First-principles data

WNi2 [Cmcm] by r²SCAN+rVV10 => volume per atom 12.0 A^3/atom
AgLaCaTe3 [P21/m] by PBEsol => volume per atom 30.2 A^3/atom
Zn5S2Se3 [R-3m] by r2SCAN => volume per atom 17.7 A^3/atom
Sn3Te2I2 [C2/m] by HSE06 => volume per atom 39.0 A^3/atom
NiPd7 [Fm-3m] by MACE-MPA-0 (machine-learned potential) => volume per atom 14.9 A^3/atom
Cl3F [Cmc21] by SCAN+rVV10 => volume per atom 22.7 A^3/atom
3R-TaS2, +2% (0001) biaxial strain by r²SCAN+D3(BJ) => volume per atom 20.1 A^3/atom; vs observed: unstrained TaS2 (Fmm2): volume 35.06 Å³/atom (diffraction)
SnGe [C2/m], P = 6 GPa by HSE06 => volume per atom 26.3 A^3/atom
La4PAsBiSb [P2/m] by PBEsol => volume per atom 30.8 A^3/atom
PbTe2 [I4/mcm] by LAK => volume per atom 36.6 A^3/atom
Nb5Hf [C2/m] by PBEsol => volume per atom 18.1 A^3/atom
Al4P2AsSb [Pmm2] by r2SCAN => volume per atom 23.1 A^3/atom
stannite CdAg2GeSe4 [I-42m] by PET-MAD-S 1.6 (machine-learned potential) => volume per atom 26.4 A^3/atom
SnInSb [F-43m] by r2SCAN => volume per atom 30.9 A^3/atom
C54 TiSi2, -2.4% [100] uniaxial strain by HSEsol => volume per atom 13.4 A^3/atom; vs observed: unstrained TiSi2 (Fddd): volume 14.14 Å³/atom (diffraction)
GaNaGeO4 [I-4] by SCAN+rVV10 => volume per atom 13.9 A^3/atom
PbIn2HgCl4 [C2/m] by PBEsol => volume per atom 28.3 A^3/atom
Ti4AsN2S [P-6m2] by LDA => volume per atom 11.8 A^3/atom
Pb6SSe5 [C2/m], +0.5% biaxial strain in the (100) plane by PET-OMat-S (machine-learned potential) => volume per atom 29.7 A^3/atom
Hg3CdTe3Se [Cm] by Stillinger-Weber (force field) => volume per atom 32.3 A^3/atom
WZn2CdAs4 [I-42m] by MACE-MPA-0 (machine-learned potential) => volume per atom 24.9 A^3/atom
HfRuI4Br2 [C2/m] by HSE06+D3 => volume per atom 35.4 A^3/atom
SrCaSn2TeS3 [Pm] by HSE06 => volume per atom 28.8 A^3/atom
TiSiO4 [Cmmm] by r²SCAN+rVV10 => volume per atom 9.1 A^3/atom